HISS run on Ge6SiC (space group P3m1), +0.75% biaxial strain in the (0001) plane finished: theoretical electronic band gap = 0.00 eV
N12 run on Na2CaSiSe4 (space group I-42m) finished: hole eff. mass (directional harmonic avg.) = 0.760 m_0, elastic stiffness constant C11 = 44.71 GPa, elastic stiffness constant C12 = 12.75 GPa, elastic stiffness constant C13 = 19.02 GPa, elastic stiffness constant C33 = 77.26 GPa
optPBE-vdW run on rhombohedral Ga2SeTe2 (space group R-3m) finished: bulk modulus B_0 = 34 GPa [observed: Ga2SeTe2 (defect zincblende, aperiodic 2D vacancy structures, F-43m): bulk modulus = 38 GPa (powder, 300 K, high-pressure X-ray diffraction in diamond anvil cell)]
GAM run on trigonal NaIrSe2 (space group P-3m1) (remark: doubtful) finished: mean electronic dielectric constant ε_∞ = 11.56, long-wavelength index of refraction (isotropic average) = 3.400
HSE06 run on tetragonal Zn2ScPd3 (space group P4/mmm) finished: theoretical electronic band gap = 0.00 eV
PBEsol run on rhombohedral MgCdZn3O5 (space group R3m) finished: elastic stiffness constant C13 = 91.74 GPa, elastic stiffness constant C33 = 226.6 GPa, elastic stiffness constant C44 = 23.61 GPa, ν_H = 0.384, longitudinal sound velocity v_l (polycrystalline) = 5.603 km s⁻¹, polycrystalline transverse sound velocity = 2.433 km s⁻¹
AFQMC run on tetragonal Ga2CO (space group P-4m2) finished: cohesive energy E_c = 4.784 eV/atom
PBEsol run on tetragonal HfSi3C4 (space group P-4m2) finished: min. optical phonon freq. at Γ (imag. as negative) = 118.3 cm^-1
PET-OMat-S (machine-learned potential) run on orthorhombic V6Mo3TiCr2 (space group Immm) finished: Voigt–Reuss–Hill shear modulus = 31.74 GPa, E_Hill = 90.31 GPa, frequency of the highest optical mode at Γ in the computed cell = 304.8 cm^-1, V2MoCr–V2MoTi mixing energy (Fm-3m endmembers as reference) = 4.386 meV/atom, ν_H = 0.423, longitudinal sound velocity v_l (polycrystalline) = 5.651 km s⁻¹
evGW0@r2SCAN run on orthorhombic Cd2ZnSTe2 (space group Imm2) finished: theoretical electronic band gap = 1.55 eV
PBEsol run on trigonal KSnSb (space group P3m1) finished: theoretical electronic band gap = 0.27 eV [observed: KSnSb (P63mc): optical gap = 0.54 eV (from a Tauc plot for an indirect gap, at an unstated temperature, by diffuse reflectance)]
r2SCAN+rVV10 run on MnCN2 (space group R-3m) finished: largest local magnetic moment (spin contribution) = 4.326 Bohr magnetons